{"compound": "Ag3 Co3 Ru2", "space_group": "Pmm2", "method": "GGA-PBEsol", "length of lattice vector a [angstrom]": 4.308, "cell length b [angstrom]": 5.393, "c [angstrom]": 4.753, "density [g/cc]": 10.56, "average nearest-neighbor distance [angstrom]": 2.540}
{"compound": "Ba1 O3 Sn1", "space_group": "Pm-3m", "system": "at 12 GPa", "expt.": "Ba1 O3 Sn1 (Pm-3m) at ambient pressure: volume 13.87 Å³/atom (diffraction)", "method": "LDA", "mean atomic volume [Å3/atom]": 12.8}
{"compound": "Cu2CdSiSe4", "space_group": "Pmn21", "method": "r²SCAN+D4", "theoretical min. direct gap [eV]": 0.795}
{"compound": "Be3N2", "space_group": "P63/mmc", "system": "-1.5% biaxial strain in the (0001) plane", "method": "HSE06+BSE", "refractive index n at 589 nm with electron-hole interaction": 2.207}
{"compound": "Ag5 Co1", "space_group": "P4/mmm", "method": "GGA-PBEsol", "theoretical VBM–CBM gap [eV]": 0.00}
{"compound": "Sn1 Ta2", "space_group": "I4/mmm", "method": "MS-B86bl", "heat of formation [eV atom⁻¹]": -0.05}
{"compound": "TaTiAl6", "space_group": "Cmme", "system": "at 8 GPa", "method": "optPBE-vdW", "theoretical VBM–CBM gap [eV]": 0.00}
{"compound": "HfTi4S10", "space_group": "P-3m1", "system": "+3% biaxial strain in the (0001) plane, other dimensions held", "method": "rev-vdW-DF2", "energy relative to the unstrained structure [meV/atom]": 17.20, "mean biaxial stress (tension positive) [GPa]": 4.556}
{"compound": "SrAl2ZrO6", "space_group": "R32", "method": "rigid-ion Morse (force field)", "mean atomic volume [Å3/atom]": 10.4}
{"compound": "Al1 As2 Ga1", "space_group": "Pmc21", "method": "HSE", "theoretical VBM–CBM gap [eV]": 1.78}
{"compound": "Fe6 Ga2 N1", "space_group": "Fm-3m", "method": "MACE-MPA-0 (machine-learned potential)", "mean atomic volume [Å3/atom]": 11.2}
{"compound": "As2 Se1 Te2", "space_group": "R-3m", "method": "LDA", "electron effective mass [m₀]": 0.08}
{"compound": "Br6 Co1 Sn1", "space_group": "R-3", "method": "AM05", "net magnetic moment μ [μ_B/atom]": 0.38}
{"compound": "O2 Pb1 Sn1", "space_group": "Pmmn", "system": "on the lattice of BaSnO2", "method": "sX-LDA", "strong-absorption edge at α = 10 × 10⁴ cm⁻¹ [eV]": 1.505, "R at 589 nm [%]": 18.07, "refractive index n (λ = 589 nm)": 2.303, "imaginary refractive index (589 nm)": 0.578, "refractive index n (λ = 193 nm)": 1.786, "imaginary refractive index (193 nm)": 1.204}
{"compound": "Co5 Cr1", "space_group": "P-62m", "method": "PET-OMat-S (machine-learned potential)", "wavenumber of the lowest-lying optical phonon at the Brillouin zone centre (negative if imaginary) [cm⁻¹]": 185.4}
{"compound": "TaNbWMo", "space_group": "F-43m", "system": "+1.5% uniaxial strain along [001]", "method": "SevenNet-l3i5 (machine-learned potential)", "energy relative to the unstrained structure [meV/atom]": 1.637, "uniaxial stress σ (positive in tension) [GPa]": 2.033}
{"compound": "Ba1 Bi1 Cu1 S3", "space_group": "Cmcm", "method": "WC", "remark": "doubtful: it includes the strain energy of another functional's geometry", "heat of formation [eV atom⁻¹]": -0.98}
{"compound": "Rb2SnClBr5", "space_group": "I4mm", "method": "rSCAN", "remark": "doubtful", "hole effective mass m_h* harmonically averaged over directions [m₀]": 1.254}
{"compound": "delafossite YCuO2", "space_group": "R-3m", "system": "+1% biaxial strain in the (0001) plane", "method": "HSE", "lattice strain Δd/d_0 of the (0001) planes [%]": -0.599}
{"compound": "As1 Hf4 Rh4 Sb3", "space_group": "P-43m", "system": "on the lattice of Ti4Rh4Sb3As", "method": "HSE", "theoretical min. direct gap [eV]": 1.723, "hole effective mass m_h* harmonically averaged over directions [m₀]": 0.332}
{"compound": "URuSb2", "space_group": "P4/nmm", "method": "GGA-PBEsol", "remark": "without LO-TO splitting", "highest phonon wavenumber at q = 0 (without LO–TO splitting) [cm⁻¹]": 207}
{"compound": "Ag2 Au2 Cu1", "space_group": "I4mm", "method": "AM05", "remark": "doubtful", "density of states within about 0.2 eV of the Fermi energy [states/eV per atom]": 0.255}
{"compound": "I1 Ni1 O6 Rb1", "space_group": "P312", "method": "LDA", "electron effective mass [m₀]": 2.09}
{"compound": "Pt2 Si2 Zn1", "space_group": "C2/m", "method": "HISS", "theoretical VBM–CBM gap [eV]": 0.00}